Compound & Symmetry & System & Functional & Remark & Result & measured \\
\hline
Mg5ZnO6 & P2/m, monoclinic & point defect N_O (site 1 of 4), 1 in every 12 substituted & PBE & - & maximum atom-resolved spin moment 0.463 Bohr magnetons & - \\
Pt2CuAl & P4/mmm, tetragonal & point defect V_Pt^0, 32-atom supercell, referenced to the pure elements & PBEsol & - & defect formation enthalpy ΔHf 2.11 eV & - \\
ordered In0.5Ga0.5N & P3m1, trigonal & (11-20) surface plane, 6.7 Å thick film & PBEsol & - & VBM depth below vacuum 5.54 eV & - \\
AlGa3Te2SeS & - & 2D form & PET-OMAD-S+D3(BJ) (machine-learned potential) & - & enthalpy of mixing from the two-dimensional end members Al4Te2SeS and Ga4Te2SeS of the same structure type -25.62 meV per atom & - \\
TaNbN2 & Pmm2 & (010) surface, 4.4 Å film & PBEsol & - & surface energy σ 3.39 J m⁻² & - \\
WMo3S4Te4 & P3m1, trigonal & - & rev-vdW-DF2 & - & unit-cell edge length a 3.344 Å; unit-cell edge length c 26.54 Å & - \\
HfN (hafnium(III) nitride) & Immm, orthorhombic & - & LDA & - & near-Fermi-level density of states (DOS, window half-width ≈ 0.4 eV) 0.290 states/eV per atom & - \\
ordered AlSb0.5As0.5 & P-4m2, tetragonal & - & HSEsol & - & calculated width of the largest electronic gap close to EF 1.312 eV; calculated ε(lowest unoccupied) − ε(highest occupied) 1.312 eV & - \\
GaB5As6 & Pmm2 & - & PBEsol+D3(BJ) & - & calculated width of the largest electronic gap close to EF 0.270 eV; calculated ε(lowest unoccupied) − ε(highest occupied) 0.270 eV & - \\
KBiS2 (potassium bismuth disulfide) & R-3m, rhombohedral & - & PBEsol+D3(BJ) & - & average volume per atom 25.9 Å^3/atom & volume = 27.18 Å³/atom (293 K, diffraction) \\
NbVW2S7Se & Pm, monoclinic & - & LDA+SOC & doubtful: it includes the strain energy of another functional's geometry & E_f -0.99 eV/atom & - \\
ordered Mg0.8Zn0.2O & C2/m, monoclinic & point defect F_O (next to 4 Mg and 2 Zn), doped with 10% fluorine & PBEsol & - & unit-cell edge length a 10.09 Å; unit cell dimension b 3.012 Å; unit-cell edge length c 7.472 Å; average of the 6 shortest interatomic distances from the doping site 2.251 Å; volume change per atom 4.128 % & - \\
InSb3Se3Te3 & - & 2D form & revPBE & doubtful & VBM depth below vacuum 5.23 eV & - \\
VRu2Fe & Fm-3m, cubic & - & r²SCAN & - & near-Fermi-level density of states (DOS, window half-width ≈ 0.4 eV) 0.524 states/eV per atom; degree of spin polarisation around EF -18.72 %; maximum atom-resolved spin moment 3.301 Bohr magnetons & - \\
BiSbSeTe2 & - & point defect V_Te^0 (next to 2 Bi and 1 Sb) in a sheet, cell size N_atoms = 20 & HSE06 & doubtful & electron affinity χ 4.08 eV & - \\
LiHg3 & P6_3/mmc, hexagonal & point defect V_Hg^0, cell size N_atoms = 24 & r2SCAN+D3(BJ) & doubtful & near-Fermi-level density of states (DOS, window half-width ≈ 0.4 eV) 0.293 states/eV per atom & - \\
ordered Si0.5Sn0.5 & Imm2, orthorhombic & (100) surface plane, 6.3 Å thick hydrogen-passivated film & PBEsol & - & centre-to-centre vertical distance between the film's highest and lowest atoms other than hydrogen 4.434 Å; d_min (non-H atoms only) 2.339 Å & - \\
β-gallium mononitride & - & point defect Sn_N, 1 in every 27 substituted & LDA & doubtful: it includes the strain energy of another functional's geometry & substitution energy E_sub 9.04 eV & - \\
HfZrC2 & R-3m & (10-10) surface, 5.7 Å film & PBEsol & - & mean nearest-neighbor separation 2.133 Å; separation of the film's two opposite outermost atomic planes 4.377 Å; minimum distance between any two atoms 2.118 Å & - \\
RuCuAl4 & R-3m & (11-20) surface, 8.2 Å film & MACE-MPA-0 (machine-learned potential) & - & surface energy σ 1.15 J m⁻² & - \\
ordered Mg0.6Zn0.4O & - & (100) thin film, ~13 Å thick ({211} of the parent cubic lattice) & r²SCAN & doubtful & E_vac − EF 5.06 eV & - \\
CsKCl2 & P4/mmm & - & GW (G0W0@PBE) & - & calculated band gap 7.42 eV & - \\
yttrium hypocarbide electride & R-3m, rhombohedral & (11-20) surface plane, 5.4 Å thick film & r²SCAN & - & E_vac − EF 2.96 eV & Y2C (R-3m): work function = 2.9 eV (polycrystal, photoelectron spectroscopy) \\
TaMo & Cmmm, orthorhombic & point defect Sc_Ta, 1 in every 16 substituted & r²SCAN & - & near-Fermi-level density of states (DOS, window half-width ≈ 0.4 eV) 0.744 states/eV per atom & - \\